| Crystal | Space group | Case | Method | Remark | Mean atomic volume [Å3/atom] | experiment |
|---|---|---|---|---|---|---|
| BiSc<sub>6</sub>Sb<sub>2</sub>S<sub>3</sub> | C2/m | - | r2SCAN | - | 21.5 | - |
| RhVGe | F-43m | - | LDA | - | 15.3 | - |
| Nb3W3AlSn | R3 | - | r2SCAN+rVV10 | - | 16.9 | - |
| AuPt2Zn | I-4m2 | -3% biaxial strain in the (001) plane | vdW-DF3-opt1 | - | 15.1 | - |
| Pt<sub>3</sub>Fe<sub>2</sub>Mn | P4/mmm | - | r2SCAN | not the ground state | 14.5 | - |
| ZrSiS | P4/nmm | - | LDA | - | 16.3 | volume = 16.86 Å³/atom (diffraction) |
| HfOI2 | Cm | - | LDA | - | 22.6 | - |
| SnCuAu | I4/mmm | - | PBEsol | - | 17.7 | - |
| VCo | P4/mmm | - | HSE06 | - | 11.2 | - |
| NaCs<sub>2</sub>SbBr<sub>6</sub> | Fm-3m | - | r2SCAN | - | 36.6 | - |
| V<sub>2</sub>Se<sub>3</sub> | R-3c | - | r2SCAN | not the ground state; doubtful | 18.5 | - |
| C15 NbCo2 | Fd-3m | +1% uniaxial strain along [111] | r2SCAN-L | - | 12.6 | unstrained NbCo2 (Fd-3m): volume = 12.95 Å³/atom (diffraction) |
| WCaO<sub>4</sub> | I4<sub>1</sub>/a | - | PET-MAD-S 1.6 (machine-learned potential) | - | 13.0 | volume = 13.03 Å³/atom (diffraction) |
| CuAl2-type In<sub>2</sub>Ag | - | at 0.5 GPa | HISS | - | 22.2 | In2Ag (I4/mcm) at ambient pressure: volume = 22.17 Å³/atom (diffraction) |
| Al<sub>2</sub>CaC<sub>2</sub> | P-3m1 | at 4 GPa | LDA | - | 12.1 | - |
| NiTe<sub>2</sub> | Pnnm | - | LDA | - | 21.8 | NiTe2 (P-3m1): volume = 22.94 Å³/atom (diffraction) |
| ordered InAs<sub>0.5</sub>P<sub>0.25</sub>Sb<sub>0.25</sub> | I-4 | -1% equibiaxial strain in (001) | r2SCAN | - | 29.1 | - |
| CuFr<sub>5</sub>O<sub>2</sub>S | P4/mmm | - | r2SCAN | - | 38.0 | - |
| CaNaP | P-62m | - | r2SCAN | - | 22.6 | - |
| ordered MgSi<sub>0.5</sub>Ge<sub>0.5</sub>P<sub>0.5</sub>Sb<sub>1.5</sub> | P1 | - | PBEsol+D3(BJ) | - | 27.4 | - |
| ScSi<sub>2</sub> | Cmcm | - | r2SCAN | - | 16.8 | ScSi2 (P6/mmm): volume = 14.97 Å³/atom (diffraction) |
| ordered CdS<sub>0.2</sub>Se<sub>0.6</sub>Te<sub>0.2</sub> | R3m | uniaxial strain ε = +2.4% along [11-20] | PET-MAD-S 1.6 (machine-learned potential) | - | 29.5 | - |
| SnHgAg<sub>2</sub>STe<sub>3</sub> | Cm | at 8 GPa | PBEsol | - | 24.1 | - |
| Ge2BiGaSe5 | Cm | - | PBEsol | - | 26.0 | - |
| ordered Ta<sub>0.5</sub>Nb<sub>0.5</sub>Mo<sub>3</sub> | Amm2 | - | PBEsol | - | 15.8 | - |
| Ca3SiO | Imma | - | r2SCAN | - | 20.7 | Ca3SiO (Pnma): volume = 20.98 Å³/atom (diffraction) |
| Na<sub>2</sub>KP | Pmmn | -0.75% equibiaxial strain in (001) | HSE06 | - | 27.9 | - |
| Au<sub>2</sub>TiNb<sub>2</sub> | I4/mmm | - | PBEsol | - | 17.0 | - |
| ICl | Cmcm | - | optB86b-vdW | doubtful: it relaxed to a cell whose proportions differ from the given one's by over 8% | 33.5 | ICl (P21/c): volume = 35.72 Å³/atom (diffraction) |
| Ca2RhNiGe2 | P-4m2 | - | HSE06 | - | 19.8 | - |
| NiCuSb2 | P-3m1 | - | r2SCAN | - | 18.3 | volume = 18.26 Å³/atom (diffraction) |
| GaRh<sub>2</sub>Mn | Fm-3m | uniaxial strain ε = +0.75% along [001] | PBEsol | - | 13.3 | - |